First-principles data

At the PBEsol level, B1 RbCl shows an a-axis lattice constant of 6.546 Å, a mass per unit volume of 2.863 g/cm3 and an average nearest-neighbor distance of 3.273 Å. In the lab, it shows a = 6.56 Å (NaCl type (B1)) and a density of 2.76 g/cm³ (NaCl type).

At the PBEsol level, BaAlSiH (space group P3m1) (-2.4% [0001] uniaxial strain) shows an a-axis lattice constant of 4.318 Å, a unit-cell parameter c of 4.960 Å, a mass per unit volume of 4.010 g/cm3, an average nearest-neighbor distance of 2.140 Å, a min. Si–1NN distance of 2.518 Å and a longest center-to-vertex distance in the Si coordination polyhedron of 2.518 Å. As measured, unstrained BaAlSiH (P3m1) has a = 4.309 Å (powder).

According to PBEsol, hexagonal close-packed Na has an a-axis lattice constant of 3.712 Å, a unit-cell parameter c of 6.095 Å, a mass per unit volume of 1.050 g/cm3 and an average nearest-neighbor distance of 3.712 Å. In the lab, it shows a = 3.767, c = 6.154 Å (hcp A3, below 51 K) and a density of 1.009 g/cm³ (hcp, 5 K, X-ray).

At the PBEsol level, rutile GeO2 (space group P42/mnm) shows an a-axis lattice constant of 4.430 Å, a unit-cell parameter c of 2.886 Å, a mass per unit volume of 6.135 g/cm3, an average nearest-neighbor distance of 1.885 Å, a min. O–1NN distance of 1.885 Å and a longest center-to-vertex distance in the O coordination polyhedron of 1.919 Å. Experiment gives it a = 4.395, c = 2.86 Å (X-ray diffraction) and a density of 6.239 g/cm³ (tetragonal, 298 K).